* InBNP (Pmm2): r2SCAN+rVV10 cell volume per atom 18 A^3/atom
* rutile (TiO₂), under uniaxial strain of +1.5% in the [001] direction: PET-MAD-S 1.6 (machine-learned potential) cell volume per atom 10 A^3/atom [measured: unstrained TiO2 (P42/mnm): volume = 10.41 Å³/atom (diffraction)]